Relaxed structures from a DFT study of ZnTe (F-43m) with P on 1.56% of the Te sites (2.8×10²⁰ cm⁻³); periodic array of neutral dopants, at the undoped r2SCAN+rVV10 lattice

They can include metastable forms, forms that only their symmetry keeps from distorting, and reference structures, such as a clean host or a free molecule. Many lattices were held, and may come from another functional.

A doped cell (1 P, 63 Te and 64 Zn atoms), relaxed in r2SCAN on the undoped crystal's lattice:
128
Lattice="0 12.1628 12.1628 12.1628 0 12.1628 12.1628 12.1628 0" pbc="T T T"
Zn 6.08 6.08 -0.001
Zn 9.124 9.124 -0.001
Te 1.52 1.52 1.51
Te 4.558 4.558 1.517
Te 7.602 7.602 1.52
Te 10.645 10.645 1.517
Zn 3.038 0.002 3.034
Zn 0.002 3.038 3.034
Zn 9.124 6.08 3.042
Zn 6.08 9.124 3.042
Te 4.562 1.519 4.56
Te 1.519 4.562 4.56
Te 7.605 4.558 4.564
Te 4.558 7.605 4.564
Te 10.645 7.599 4.564
Te 7.599 10.645 4.564
Te 13.684 10.641 4.56
Te 10.641 13.684 4.56
Zn 6.088 0.002 6.084
Zn 3.043 3.043 6.079
Zn 0.002 6.088 6.084
Zn 6.086 6.086 6.083
Zn 9.117 9.117 6.083
Zn 15.201 9.115 6.084
Zn 12.161 12.161 6.079
Zn 9.115 15.201 6.084
Te 7.612 1.52 7.602
Te 10.682 4.521 7.62
Te 4.562 4.562 7.603
Te 1.52 7.612 7.602
Te 7.602 7.602 7.612
Te 13.683 7.591 7.602
Te 10.641 10.641 7.603
Te 16.725 10.641 7.601
Te 4.521 10.682 7.62
Te 7.591 13.683 7.602
Te 13.683 13.683 7.602
Te 10.641 16.725 7.601
Zn 6.088 3.038 9.12
Zn 3.038 6.088 9.12
Zn 9.148 6.056 9.106
Zn 6.056 9.148 9.106
Zn 12.165 9.115 9.12
Zn 9.115 12.165 9.12
Zn 15.205 12.161 9.124
Zn 12.161 15.205 9.124
Te 10.682 1.538 10.602
Te 13.665 4.521 10.602
Te 7.607 4.56 10.641
Te 4.56 7.607 10.641
Te 10.644 7.596 10.641
Te 16.721 7.599 10.639
Te 7.596 10.644 10.641
Te 13.682 10.641 10.644
Te 19.768 10.645 10.639
Te 1.538 10.682 10.602
Te 4.521 13.665 10.602
Te 10.641 13.682 10.644
Te 16.725 13.684 10.644
Te 7.599 16.721 10.639
Te 13.684 16.725 10.644
Te 10.645 19.768 10.639
Zn 9.148 3.025 12.137
Zn 12.179 6.056 12.137
Zn 3.025 9.148 12.137
Zn 6.056 12.179 12.137
Zn 6.08 6.08 12.161
Zn 9.124 9.124 12.161
Zn 15.202 9.117 12.167
Zn 12.165 12.165 12.17
Zn 18.249 12.164 12.167
Zn 9.117 15.202 12.167
Zn 15.201 15.201 12.17
Zn 12.164 18.249 12.167
Te 10.644 4.56 13.678
Te 7.602 7.602 13.683
Te 13.673 7.602 13.683
Te 4.56 10.644 13.678
Te 10.644 10.644 13.688
Te 16.721 10.645 13.686
Te 7.602 13.673 13.683
Te 13.683 13.683 13.694
Te 19.765 13.693 13.683
Te 10.645 16.721 13.686
Te 16.723 16.723 13.688
Te 13.693 19.765 13.683
Zn 9.124 6.08 15.205
Zn 15.202 6.086 15.199
Zn 6.08 9.124 15.205
Zn 12.179 9.148 15.229
Zn 9.148 12.179 15.229
Zn 15.207 12.159 15.227
Zn 21.28 12.164 15.199
Zn 6.086 15.202 15.199
Zn 12.159 15.207 15.227
Zn 18.218 15.187 15.229
Zn 15.187 18.218 15.229
Zn 12.164 21.28 15.199
Te 10.644 7.607 16.725
Te 7.607 10.644 16.725
Te 19.759 16.723 16.725
Te 16.723 19.759 16.725
Te 13.665 10.682 16.764
Te 10.682 13.665 16.764
Te 16.684 13.701 16.764
Te 13.701 16.684 16.764
Zn 15.207 9.146 18.241
Zn 18.22 12.159 18.241
Zn 9.146 15.207 18.241
Zn 12.159 18.22 18.241
Zn 9.148 9.148 18.26
Zn 18.218 18.218 18.26
Zn 12.345 12.345 18.427
Zn 15.021 15.021 18.427
Te 10.682 10.682 19.746
Te 16.684 16.684 19.746
P 13.683 13.683 19.765
Te 19.765 19.765 19.755
Zn 15.021 12.345 21.102
Zn 12.345 15.021 21.102
Zn 12.159 9.146 21.288
Zn 9.146 12.159 21.288
Zn 18.22 15.207 21.288
Zn 15.207 18.22 21.288
Zn 21.28 18.249 21.283
Zn 18.249 21.28 21.283
Zn 12.159 12.159 24.302
Zn 15.207 15.207 24.302
